Simulation summary

CoRuP2 (P21/m), (10-1) surface, no spin; DFT (r2SCAN); surface energy: 1.47 J/m2
CdInBr3 (Cmcm); r2SCAN+rVV10; volume: 29.6 Å³/atom
ThAs2 (Pnma, orthorhombic); DFT (r2SCAN); volume: 24.3 Å³/atom; vs lab value: ThAs2 (P4/nmm): volume = 23.86 Å³/atom (diffraction)
WTeSe (P63mc, hexagonal); r2SCAN+rVV10; density: 9.40 g/cm³; energy above competing phases: 44 meV/atom; cohesive energy: 4.85 eV/atom
Cu31YO48 (R3, rhombohedral); r2SCAN+U; density: 6.09 g/cm³; energy above competing phases: 205 meV/atom
ordered Mg0.75Hg0.25Te2 (R-3, rhombohedral); r2SCAN+rVV10; volume: 29.6 Å³/atom
Ta7La7LiIO32 (P1, triclinic), (001) face; DFT (r2SCAN); surface energy: 1.05 J/m2
WV3 (Fm-3m, cubic); DFT (r2SCAN); volume: 14.0 Å³/atom
HgRhSiO5H (Pnma, orthorhombic), (100) face; DFT-PBEsol (remark: may be polar); surface energy: 0.76 J/m2
Mo6HfS14I4Br2Cl6 (C2/m, monoclinic); r2SCAN+D4; density: 3.76 g/cm³; energy above competing phases: 67 meV/atom
ZnGaIO6 (P42nm); r2SCAN+rVV10; bulk modulus: 191 GPa
NaHoTi2O6 (Pmn21); DFT (r2SCAN); volume: 10.9 Å³/atom